Compound & Space group & Case & Theory & Remark & Calculated band gap [eV] & lab value \\
\hline
orthorhombic PbSnSTe & Pmm2 & -3% equibiaxial strain in (001) & PBE & - & 0.00 & - \\
InGaN2 & Pna21 & - & LDA & - & 0.68 & In0.5Ga0.5N (alloy, wurtzite, P63mc): band gap 1.75 eV (film, 295 K, optical absorption) \\
trigonal LiAgSn$_{2}$ & P-3m1 & - & PW91 & - & 0.00 & - \\
tetragonal Sr$_{2}$FeOsO$_{6}$ & P4/mmm & P4/mmm-type order, 33% pairs of dissimilar atoms & PBE & - & 0.00 & - \\
tetragonal Cr$_{5}$B$_{2}$Si & I4/mcm & lattice parameters set to V$_{5}$B$_{2}$Si values & PBEsol & - & 0.00 & - \\
antifluorite dipotassium telluride & - & - & PBE+D3 & - & 2.13 & - \\
Fe2Co3Ni3 & P-4m2 & - & SCAN & - & 0.00 & - \\
cubic Mn$_{6}$InGaC$_{2}$ & Fm-3m & moments aligned ferromagnetically & PBEsol & - & 0.00 & - \\
GeSSe & - & sheet & HSE06 & - & 0.78 & - \\
VN & P63mc & at 8 GPa & PBEsol & - & 0.00 & VN (NaCl type, Fm-3m) at ambient pressure: band gap 0 eV (a metal, no gap) \\
orthorhombic MgScGe$_{2}$ & Amm2 & +1.6% equibiaxial strain in (001) & PBEsol & - & 0.00 & - \\
Mo2S2SeTe & P3m1 & - & r2SCAN+rVV10 & doubtful: so small a gap may close between the k-points & 0.02 & - \\
elpasolite dicesium sodium yttrium hexachloride & - & - & GLLB-SC & - & 8.79 & - \\
AuCu9Ga2 & P3m1 & - & AM05 & - & 0.00 & - \\
rhombohedral Ti$_{2}$Ru$_{4}$PtAl$_{3}$ & R3m & -1.5% uniaxial strain parallel to [0001] & r2SCAN+rVV10 & - & 0.00 & - \\
monoclinic Na$_{2}$ZnO$_{2}$ & P2$_{1}$/c & - & HSE06@PBE & - & 3.05 & - \\